{"formula": "CsKAgInCl6", "sg": "No. 119", "xc": "HSE06@PBE", "calculated VBM–CBM gap [eV]": 2.2}
{"formula": "ZrTi3O8", "sg": "Cm", "xc": "GGA-PBEsol", "calculated VBM–CBM gap [eV]": 2.3}
{"formula": "FeNbS2Se2", "sg": "No. 187", "xc": "HSE", "calculated VBM–CBM gap [eV]": 0.0}
{"formula": "ZrTiH2", "sg": "No. 6", "case": "(001) biaxial strain, ε = -1.5%", "xc": "GGA-PBEsol", "calculated VBM–CBM gap [eV]": 0.0}
{"formula": "ScPb2TaO6", "sg": "No. 12", "xc": "r²SCAN", "calculated VBM–CBM gap [eV]": 2.8}
{"formula": "Li8PbO6", "sg": "No. 148", "case": "-1.6% [0001] uniaxial strain", "xc": "PBE0@PBE", "calculated VBM–CBM gap [eV]": 4.9}
{"formula": "LiOsGe2O6", "sg": "No. 225", "xc": "GGA-PBEsol", "calculated VBM–CBM gap [eV]": 0.0}
{"formula": "wurtzite ZnS", "xc": "LDA", "calculated VBM–CBM gap [eV]": 2.2, "experiment": "band gap 3.91 eV (2H, 2 K, gap at Gamma)"}
{"formula": "FeB-type HfSi", "case": "(100) biaxial strain, ε = -1.2%", "xc": "RPBE", "calculated VBM–CBM gap [eV]": 0.0}
{"formula": "cubic antiperovskite Ca3NAs", "xc": "GLLB-SC", "calculated VBM–CBM gap [eV]": 2.2}
{"formula": "Ga2AlP3", "sg": "No. 156", "case": "lattice fixed to that of Ga2AlAs3", "xc": "B3LYP", "calculated VBM–CBM gap [eV]": 2.3}
{"formula": "Ni4FeRu3", "sg": "No. 166", "case": "5 GPa", "xc": "GGA-PBEsol", "calculated VBM–CBM gap [eV]": 0.0}
{"formula": "InSb3S6", "sg": "R3m", "case": "+4.5% shear strain between [11-20] and [1-100]", "xc": "PBE+D3(BJ)", "calculated VBM–CBM gap [eV]": 0.4}
{"formula": "BiSbSe2Te", "sg": "No. 160", "xc": "PBE+D3(BJ)", "calculated VBM–CBM gap [eV]": 0.4, "experiment": "BiSbSe2Te (alloy, R-3m): band gap 0.26 eV (5 K, onset of infrared transmittance)"}
{"formula": "SnCuO2", "sg": "Cm", "xc": "optB88-vdW+U", "calculated VBM–CBM gap [eV]": 0.0}
{"formula": "AgAuS", "sg": "No. 63", "case": "(001) biaxial strain, ε = +1.5%", "xc": "PBE0@PBE", "calculated VBM–CBM gap [eV]": 1.9}